Computed values

ZnSe (space group P63/mmc) by DFT-PBE → volume per atom 19.6 A^3/atom [lab value: ZnSe (F-43m): volume 22.76 Å³/atom (diffraction)]
HgMgS2 (space group P-4m2), biaxial ε∥ = +1%, (001) plane by DFT-PBEsol → a-axis length 4.154 Å, cell parameter along the c axis 5.562 Å, density ρ 5.000 g/cc, average nearest-neighbor distance ⟨dNN⟩ 2.476 Å, shortest Hg nearest-neighbour distance 2.550 Å, distance from Hg to its farthest first-shell neighbor 2.550 Å
Cu3AsS4 (space group I-42m) by DFT-PBEsol → K0 85 GPa
TiLiO2 (space group I41/amd) by DFT-PBEsol → volume per atom 8.5 A^3/atom